crystal; space group; system; method; remark; result; experiment
Ca3Cu2O4F2; I4/mmm, #139; double counting: following, kelvin: 600; PBEsol+DMFT at 600 K, paramagnetic; -; "paramagnet's largest lasting local moment along one axis by DMFT 0.3 μB; largest instantaneous local moment along one axis by DMFT 0.82 μB"; -
thallium silver cadmium selenide TlAgCdSe2; P2_1/c, #14; -; HSE06; -; calculated band gap 1.1 eV; -
chromium copper aluminum silicide CrCuAlSi; P4/nmm, #129; -; r2SCAN; -; net moment 0.0 μB per atom; -
iron nickel aluminum silicide FeNiAl2Si; P3m1, #156; -; r2SCAN; -; energy of formation -0.4 eV per atom; -
Y2Cu2SeS3; P-1; -; r²SCAN+D4; -; volume 19 Å³ per atom; -
K3OBr; Pm-3m; -; HSE06; -; calculated band gap 2.1 eV; -
GeNb3S6; P63/mcm; -; r2SCAN; -; "density 4.56 g/cm³; energy above competing phases -15 meV/atom; cohesive energy 5.21 eV/atom; states at Fermi level 0.29 per eV per atom"; GeNb3S6 (2H-NbS2 superstructure, hexagonal): density 4.64 g/cm³ (calculated from lattice parameters, X-ray)
LiSnF3; R3m; -; HSE06+D3; -; "calculated least direct gap 5.16 eV; density 4.65 g/cm³"; -
silver iron bromide AgFeBr4; P-42c, #112; -; r²SCAN+U+rVV10; -; energy of formation -0.5 eV per atom; -
barium samarium niobate (Ba2SmNbO6); Fm-3m, #225; -; GW (G0W0 from r²SCAN); 4f levels left out; calculated band gap 4.9 eV; -
Ba3WB2O9; Cm, #8; -; r2SCAN; -; calculated band gap 3.8 eV; -
lithium tin telluride LiSn2Te3; P-3m1, #164; -; r2SCAN; -; energy of formation -0.5 eV per atom; -
calcium europium hydride CaEu2H6; P-62m, #189; -; HSE06; -; calculated band gap 1.9 eV; -
lanthanum protactinium oxide LaPaO4; I4_1/amd, #141; -; r2SCAN; -; energy of formation -4.0 eV per atom; -
barium tin phosphide Ba2SnP4; I-42d, #122; -; r2SCAN; -; "density 4.19 g/cm³; energy above competing phases 61 meV/atom; cohesive energy 3.79 eV/atom"; -
NbReSi; Ima2; -; r2SCAN; -; calculated band gap 0.0 eV; band gap 0 eV (a metal, no gap)